Formula & Space group & Case & Theory & Remark & Result & experiment \\
\hline
Pt2Zr3Hf & P4mm & - & r²SCAN+rVV10 & - & formation energy -0.79 eV per atom & - \\
PdAl & Pmmn & - & GGA-PBEsol & - & volume 14.6 Å³ per atom & - \\
Al4AsS3 & I4/mmm & +2.4% uniaxial strain along [001] & GGA-PBEsol & - & lowest optical phonon at the zone centre (negative if imaginary) 31.68 cm⁻¹ & - \\
Sc5Pd & C2/m & - & PET-MAD-S 1.6 (machine-learned potential) & - & lowest optical phonon at the zone centre (negative if imaginary) 80.86 cm⁻¹ & - \\
GeS2 & I-42d & +2.4% biaxial strain in the (110) plane & HSE & - & computed smallest direct gap 3.822 eV; energy relative to the unstrained cell 3.927 meV/atom; mean in-plane stress, positive in tension 1.052 GPa & - \\
Pb2SrTe3 & P-3m1 & - & r²SCAN & - & mean electron effective mass 0.20 electron masses & - \\
InNi3 & Pm-3m & -2.4% uniaxial strain along [001] & MACE-MPA-0 (machine-learned potential) & without LO-TO splitting & highest zone-center phonon frequency 235 cm⁻¹ & - \\
BaSr4Te5 & I4/mmm & - & PET-OMat-S (machine-learned potential) & - & elastic constant C44 13.71 GPa; Poisson's ratio (Hill average) 0.245; longitudinal speed of sound in a polycrystal 3.455 km/s; transverse speed of sound in a polycrystal 2.007 km/s; elastic Debye temperature 194.8 K & - \\
Pb2CdSn2S5 & R-3m & -1.5% biaxial strain in the (0001) plane & PET-MAD-S 1.6 (machine-learned potential) & - & volume 24.2 Å³ per atom & - \\
Mn & R-3m & -1% biaxial strain in the (0001) plane & LDA & - & volume 9.9 Å³ per atom & unstrained Mn (I-43m): volume = 12.21 Å³/atom (298 K, diffraction) \\
Al3PtMg3Ge2 & P-62m & - & r²SCAN & - & resistivity from phonons at 300 K (in the basal plane) 15.76 μΩ cm; resistivity from phonons at 300 K (along c) 9.520 μΩ cm; electron-phonon coupling constant λ 0.218; electrons' mean free path at 300 K 18.99 nm & - \\
rutile SnO2 & - & +0.8% uniaxial strain along [110] & rigid-ion Morse (force field) & - & lowest optical phonon at the zone centre (negative if imaginary) 171.1 cm⁻¹ & - \\